Calculated properties

Within HSE06, MgTeO₃ [R3̄] is found to have a calculated energy gap of 4.6 eV.

Within r²SCAN, B2 RuNb [Pm3̄m] is found to have a calculated energy gap of 0.0 eV.

Li2Mg2Mn3As4 [I-42m] was studied in HSE06, where its calculated energy gap equals 1.8 eV.

Within DD-RSH-CAM with spin-orbit coupling, AlBaBO₄ [Pna2₁] is found to have a calculated energy gap of 8.1 eV.

Within r2SCAN+rVV10, OsCrPb₂O₆ [R3̄] is found to have a calculated energy gap of 0.8 eV.

Within GW (G₀W₀@r2SCAN), CuLi₅O₃ [Cmme] (start: r²SCAN) is found to have a calculated energy gap of 3.1 eV.

Within r2SCAN+rVV10, SnCl₂ [Amm2] is found to have a calculated energy gap of 2.9 eV. As measured, SnCl2 (Pnma) has a band gap of 3.9 eV (300 K, diffuse reflectance).

Within r2SCAN+U, Li2FeO3 [Cc] is found to have a calculated energy gap of 0.8 eV.

Within r²SCAN, Co₄YB₄ [P4₂/nmc] is found to have a calculated energy gap of 0.0 eV.

Within r²SCAN, Ce2Ni12P7 [P-6] is found to have a calculated energy gap of 0.0 eV.

ZrPbO₃ [R3c] was studied in an optimally tuned hybrid with spin-orbit coupling, where its calculated energy gap equals 4.0 eV.

Fe₂ErB₂ [I4/mmm] was studied in PBE (remark: 4f levels left out), where its calculated energy gap equals 0.0 eV.

Within r²SCAN, Li2EuGe [Pmmn] is found to have a calculated energy gap of 0.0 eV.

VFeO₄-IV was studied in HSE06, where its calculated energy gap equals 2.8 eV. Measurements on VFeO4 (phase I, P-1) find a band gap of 2.1 eV.

Within HSE06, SbAsF₈ [P2₁/m] is found to have a calculated energy gap of 5.5 eV.

Zr3MnN [Cmcm] was studied in HSE06, where its calculated energy gap equals 0.0 eV.

Sn₂Cs₂Se₂S₃ [C2/c] was studied in HSE06, where its calculated energy gap equals 2.1 eV.

Within HSE06, NbLuSr₂O₆ [Fm3̄m] is found to have a calculated energy gap of 4.5 eV.

SnRu₂U₂ [P4/mbm] was studied in PBEsol, where its calculated energy gap equals 0.0 eV.

NiPaSi [I4₁md] was studied in r²SCAN, where its calculated energy gap equals 0.0 eV.

ZrBrCl [Pnma] was studied in HSE06, where its calculated energy gap equals 1.1 eV.

Within HSE06, TaCsS₃ [P6₃/mmc] is found to have a calculated energy gap of 0.0 eV.

CrMn₂I₆ [Pnnm] was studied in r2SCAN+U+rVV10, where its calculated energy gap equals 1.0 eV.

Within GW (G₀W₀@r2SCAN), BaSiF₆ [R3̄m] (start: r²SCAN) is found to have a calculated energy gap of 12.8 eV.

Within r²SCAN, HgSe [P4₃] is found to have a calculated energy gap of 1.8 eV. In the lab, HgSe (F-43m) shows a band gap of 0.0 eV (zero-gap material).

Cr₂GaSe₄ [Fd3̄m] was studied in PBE, where its calculated energy gap equals 0.0 eV.

ReClF₄ [Cm] was studied in r2SCAN+rVV10, where its calculated energy gap equals 0.9 eV.

MgS2O7 [P1] was studied in HSE06, where its calculated energy gap equals 7.6 eV.

BiSBr [Pnma] was studied in G0W0 with spin-orbit coupling, where its calculated energy gap equals 2.3 eV. In experiments on it, the optical gap is 1.96 eV (optical absorption).

KPbNbTcO6 [P4/nmm] was studied in r²SCAN, where its calculated energy gap equals 0.4 eV.

Bi₂Te₂BrCl [Pm] was studied in HSE06, where its calculated energy gap equals 1.8 eV.

Within HSE06, CaSr₂AsN [Imma] is found to have a calculated energy gap of 1.1 eV.